Simulation summary

1. K2BaSi4 [Ima2]: PBE0 computed widest gap near the Fermi level 2.508 eV, computed gap between filled and empty levels 2.508 eV
2. Ti₄Pt₄Ge₃Si [Amm2, #38], Zr atom occupying a Ti lattice site (site 2 of 3), 1 in 8: optB88-vdW computed widest gap near the Fermi level 0.916 eV, computed gap between filled and empty levels 0.916 eV
3. SnGe₃Se₂Te₂ [Pm, #6], neutral O interstitial, 32-atom cell: PBE0 (remark: doubtful: the step to a band edge, which was taken from another method's bands, may not hold here) computed widest gap near the Fermi level 1.602 eV, computed gap between filled and empty levels 1.602 eV
4. BiSb3Te6 [Cm], neutral Te vacancy (site 6 of 6), 30-atom cell: r2SCAN+rVV10 computed widest gap near the Fermi level 0.344 eV, computed gap between filled and empty levels 0.344 eV [measured: undoped BiSb3Te6 (alloy, R-3m): band gap 0.17 eV (FTIR absorption edge)]
5. Zn3CdSn2O8 [Pm], neutral Zn vacancy (site 1 of 3), 28-atom cell: PBEsol (remark: doubtful) computed widest gap near the Fermi level 1.046 eV
6. Mg₂GeHfO₆ [R3, #146], Al atom occupying a Hf lattice site, 1 in 4: r²SCAN computed widest gap near the Fermi level 4.721 eV, computed gap between filled and empty levels 0.000 eV
7. Ge₃Si [P3m1, #156], neutral Si antisite on the Ge site (site 3 of 9), 36-atom cell: HSE06 computed widest gap near the Fermi level 0.716 eV, computed gap between filled and empty levels 0.716 eV
8. chalcopyrite copper gallium diselenide, Mg atom occupying a Cu lattice site, 25% Mg: r2SCAN+D3(BJ) computed widest gap near the Fermi level 0.435 eV, computed gap between filled and empty levels 0.000 eV [measured: undoped CuGaSe2 (I-42d): band gap 1.6 eV]
9. PbFCl [Pmmn, #59], O atom occupying a F lattice site, under -2% of biaxial strain in the (100) plane, 1 in 8: HSEsol computed widest gap near the Fermi level 3.212 eV, computed gap between filled and empty levels 0.426 eV, net spin moment of the cell 1 μB, largest spin moment on one atom 0.533 μB [measured: undoped PbFCl (P4/nmm): band gap 5.2 eV (single crystal, reflection spectroscopy)]
10. SnGeO4 [Cmmm], neutral Ge vacancy, 24-atom cell: PBEsol computed widest gap near the Fermi level 1.151 eV, computed gap between filled and empty levels 0.000 eV
11. CuInO2 [C2/m], under +0.75% of biaxial strain in the (11-20) plane: PBE computed widest gap near the Fermi level 0.224 eV, computed gap between filled and empty levels 0.224 eV
12. ScGaAlN₃ [P3m1, #156], neutral Ga antisite on the Sc site, 24-atom cell: HSE06 computed widest gap near the Fermi level 2.338 eV, computed gap between filled and empty levels 2.338 eV
13. GeSiC2 [P-6m2]: GFN1-xTB (tight binding) (remark: doubtful: it relaxed to a cell whose proportions differ from the given one's by over 8%) computed widest gap near the Fermi level 2.026 eV, computed gap between filled and empty levels 2.026 eV
14. SiC (silicon carbide) [I-4m2, #119], N atom occupying a C lattice site, under +1% of biaxial strain in the (001) plane, 1 in 27: GFN1-xTB (tight binding) computed widest gap near the Fermi level 1.820 eV, computed gap between filled and empty levels 0.000 eV [measured: undoped SiC (hexagonal, P63mc): band gap 3.0 eV (300 K)]
15. GeSi3O8 [C2]: r²SCAN computed widest gap near the Fermi level 5.552 eV, computed gap between filled and empty levels 5.552 eV
16. HfSnS₃Se [P3m1, #156], Zr atom occupying a Hf lattice site, 1 in 4: vdW-DF-cx computed widest gap near the Fermi level 0.410 eV, computed gap between filled and empty levels 0.410 eV
17. Sn₂S₃Se [P3m1, #156], As atom occupying a S lattice site (site 2 of 3), under +1% of biaxial strain in the (0001) plane, 1 in 12: HSEsol (remark: doubtful) computed widest gap near the Fermi level 0.204 eV
18. CaV₂O₆ (calcium metavanadate) [C2/m, #12]: PBEsol computed widest gap near the Fermi level 2.789 eV, computed gap between filled and empty levels 2.789 eV
19. Ga₄Se₃S [P3m1, #156], Zn atom occupying a Ga lattice site (site 3 of 4), under -2.4% of biaxial strain in the (0001) plane, 1 in 16: PBE+rVV10L computed widest gap near the Fermi level 1.066 eV, computed gap between filled and empty levels 0.000 eV
20. monazite-type bismuth arsenate, neutral O vacancy (site 3 of 4), 24-atom cell: r²SCAN computed widest gap near the Fermi level 3.619 eV, computed gap between filled and empty levels 3.619 eV
21. beta-silicon nitride, neutral N vacancy (site 1 of 2), 28-atom cell: PBE computed widest gap near the Fermi level 1.093 eV, computed gap between filled and empty levels 0.000 eV [measured: undoped Si3N4 (amorphous): band gap 5.0 eV (298 K)]
22. LiHS (lithium hydrosulfide) [Pmc2₁, #26]: r²SCAN computed widest gap near the Fermi level 4.018 eV, computed gap between filled and empty levels 4.018 eV
23. LiSnCl₃ (lithium tin trichloride) [R3c, #161], Hg atom occupying a Li lattice site, 1 in 6: PBE computed widest gap near the Fermi level 1.887 eV, computed gap between filled and empty levels 0.000 eV
24. TaNbO₅ [Pm, #6]: PBE computed widest gap near the Fermi level 1.879 eV, computed gap between filled and empty levels 1.879 eV